First-principles data

Calculations on InGa2AlAs4 [Amm2] with HSE06 yield a mean atomic volume of 24.2 Å3/atom. With HISS, we obtain for MgRh<sub>2</sub>NiC [P4/mmm] a mean atomic volume of 12.0 Å3/atom. With PET-OMat-S (machine-learned potential), we obtain for SnGe<sub>2</sub>C [R3m] (at 2 GPa) a mean atomic volume of 19.5 Å3/atom. Calculations on MgLaNi<sub>2</sub>As<sub>2</sub> [P-3m1] with TM yield a mean atomic volume of 16.9 Å3/atom. Calculations on MoGaOBr<sub>4</sub> [C2] with rVV10 yield a mean atomic volume of 26.0 Å3/atom. With r2SCAN, we obtain for SrLa<sub>2</sub>S<sub>2</sub>F<sub>4</sub> [I4/mmm] a mean atomic volume of 18.1 Å3/atom. With r2SCAN, we obtain for SrBaNI [P-3m1] a mean atomic volume of 29.4 Å3/atom. With PBEsol, we obtain for CsNa2Bi [Pmmn] (at 3 GPa) a mean atomic volume of 29.4 Å3/atom. Calculations on ordered In<sub>0.5</sub>Ga<sub>0.5</sub>S<sub>0.75</sub>Se<sub>0.25</sub> [P3m1] (at 4.5 GPa) with PET-MAD-S 1.6+D3(BJ) (machine-learned potential) yield a mean atomic volume of 22.2 Å3/atom. With PBEsol, we obtain for magnesium tetraphosphide (MgP<sub>4</sub>) [P2<sub>1</sub>/c] a mean atomic volume of 19.3 Å3/atom. Measurements on it find a volume of 19.46 Å³/atom (diffraction). Calculations on ordered Zn<sub>0.5</sub>Cd<sub>0.5</sub>Cl<sub>2</sub> [P222<sub>1</sub>] with PBEsol (remark: doubtful: two programs disagree under PBEsol) yield a mean atomic volume of 28.3 Å3/atom. Calculations on RbNaTeCl<sub>6</sub> [P312] (-1.2% uniaxial strain along [1-100]) with PBEsol yield a mean atomic volume of 33.1 Å3/atom. Calculations on AsSCl [P2<sub>1</sub>/m] with LDA yield a mean atomic volume of 21.5 Å3/atom. Calculations on alpha-divanadium pentoxide (+3% uniaxial strain along [010]) with HSE06 (remark: doubtful: it relaxed to a cell whose proportions differ from the given one's by over 8%) yield a mean atomic volume of 13.6 Å3/atom. As measured, unstrained V2O5 (Pmmn) has a volume of 12.65 Å³/atom (diffraction). With PET-OMat-S (machine-learned potential), we obtain for beta-cristobalite-type germanium(IV) oxide [I-42d] a mean atomic volume of 16.7 Å3/atom. Experimentally, GeO2 (P42/mnm) has a volume of 9.26 Å³/atom (diffraction). Calculations on Mg<sub>4</sub>Nb<sub>2</sub>Pd<sub>3</sub>Au<sub>3</sub> [I4/mmm] with PET-OMat-S (machine-learned potential) yield a mean atomic volume of 16.9 Å3/atom.